{"formula": "MgAu2Ga", "sg": "Fm-3m, cubic", "xc": "HSE", "volume [Å³ per atom]": 17, "experimental value": "MgAu2Ga (P63/mmc): volume = 17.91 Å³/atom (297 K, diffraction)"}
{"formula": "MgHgZnS3", "sg": "P3m1, trigonal", "xc": "r²SCAN", "harmonic average of the effective mass of holes over crystal directions [m0]": 0.422}
{"formula": "V4N", "sg": "Pm-3m", "case": "-0.5% biaxial strain in the (110) plane", "xc": "r²SCAN", "average DOS within approximately ±0.2 eV of the Fermi level [states/eV per atom]": 1.130, "ΔE vs. the undeformed cell [meV atom⁻¹]": -0.383, "avg. in-plane stress (+ = tension) [GPa]": 0.922}
{"formula": "SrCo4P3", "sg": "P4/mmm", "case": "on the lattice of SrRh4P3", "xc": "optB86b-vdW", "average DOS within approximately ±0.2 eV of the Fermi level [states/eV per atom]": 0.860}
{"formula": "Mg2Pb5S5Se2", "sg": "Cm, monoclinic", "xc": "DFT-LDA", "E_form [eV per atom]": -0.9}
{"formula": "KHF2", "sg": "P63/mmc, hexagonal", "xc": "SevenNet-0 (machine-learned potential)", "modulus of rigidity (Hill average) [GPa]": 4.41, "Hill-averaged Young's modulus [GPa]": 12.26, "elastic constant C11 [GPa]": 22.87, "elastic constant C12 [GPa]": 12.12, "elastic constant C13 [GPa]": 16.69, "elastic constant C33 [GPa]": 43.14}
{"formula": "WCo", "sg": "Pm-3m, cubic", "xc": "HSE", "remark": "not the ground state", "calculated band gap [eV]": 0.0}
{"formula": "C15 LaOs2", "sg": "Fd-3m, cubic", "xc": "MACE-MPA-0 (machine-learned potential)", "modulus of rigidity (Hill average) [GPa]": 30.33, "Hill-averaged Young's modulus [GPa]": 86.15, "elastic constant C11 [GPa]": 217.5, "elastic constant C12 [GPa]": 160.6, "elastic constant C44 [GPa]": 31.66, "isotropic Poisson ratio (VRH)": 0.420}
{"formula": "C6N6O3", "sg": "P21, monoclinic", "case": "+0.75% (001) biaxial strain", "xc": "r2SCAN+rVV10", "remark": "doubtful: the cell may not be fully relaxed", "effective mass of electrons [m0]": 2.53}
{"formula": "MgZrPdZn", "sg": "F-43m", "xc": "PET-OMat-S (machine-learned potential)", "vL (polycrystal) [km s⁻¹]": 4.817, "polycrystalline transverse sound velocity [km s⁻¹]": 2.459, "θD from elastic constants [K]": 315.3}
{"formula": "C16H4Cl4N4", "sg": "P-1", "xc": "rVV10", "effective mass of electrons [m0]": 4.01}
{"formula": "RhNiAgIn3", "sg": "Amm2, orthorhombic", "case": "(001)-plane biaxial strain: +2%, cell clamped out of plane", "xc": "r²SCAN", "remark": "doubtful", "ΔE vs. the undeformed cell [meV atom⁻¹]": 10.98}
{"formula": "Fe6Mn5Ni", "sg": "Immm, orthorhombic", "xc": "GGA-PBEsol", "remark": "doubtful", "B0 [GPa]": 220}
{"formula": "MnCu2Ga", "sg": "P4/mmm, tetragonal", "xc": "r2SCAN-L", "remark": "not the ground state; doubtful: it relaxed to a cell whose proportions differ from the given one's by over 8%", "E_form [eV per atom]": -0.1}
{"formula": "Ti2CrZn", "sg": "P4/mmm, tetragonal", "xc": "AM05", "volume [Å³ per atom]": 14}
{"formula": "BaPbIn4O8", "sg": "Pm, monoclinic", "xc": "SevenNet-l3i5 (machine-learned potential)", "frequency of the lowest Γ-point optical mode (negative values denote imaginary frequencies) [1/cm]": 31.81}
{"formula": "MgAgInTe3", "sg": "Cm, monoclinic", "case": "at the lattice parameters of MgAgGaTe3", "xc": "HSE", "calculated smallest direct gap [eV]": 1.388}
{"formula": "NbAlCo", "sg": "P63/mmc, hexagonal", "case": "at the lattice parameters of NbRuCo", "xc": "HSE", "calculated band gap [eV]": 0.0}
{"formula": "Rb2Al2BiAsH2", "sg": "Pm, monoclinic", "case": "-2.4% [010] uniaxial strain, lateral dimensions fixed", "xc": "GGA-PBEsol", "effective mass of electrons [m0]": 0.13}
{"formula": "CsCoCl3", "sg": "P63/mmc", "case": "+0.75% biaxial strain in the (0001) plane", "xc": "r²SCAN", "volume [Å³ per atom]": 28, "experimental value": "unstrained CsCoCl3 (P63/mmc): volume = 27.09 Å³/atom (diffraction)"}
{"formula": "HfCo2Ga", "sg": "Pm-3m", "xc": "GGA-PBEsol", "net magnetic moment μ [μ_B/atom]": 0.3, "experimental value": "HfCo2Ga (Heusler): saturation moment per atom = 0.15 μB"}
{"formula": "Na2AgAuS2", "sg": "P-6m2, hexagonal", "xc": "GGA-PBEsol", "frequency of the lowest Γ-point optical mode (negative values denote imaginary frequencies) [1/cm]": 40.40}
{"formula": "Na3MoO4", "sg": "I-42m, tetragonal", "case": "at the lattice parameters of Na3CrO4", "xc": "TM", "net magnetic moment μ [μ_B/atom]": 0.1}
{"formula": "AuMgBi", "sg": "P3m1, trigonal", "xc": "r²SCAN", "average DOS within approximately ±0.2 eV of the Fermi level [states/eV per atom]": 0.354, "avg. Fermi velocity vF [10⁵ m/s]": 8.981}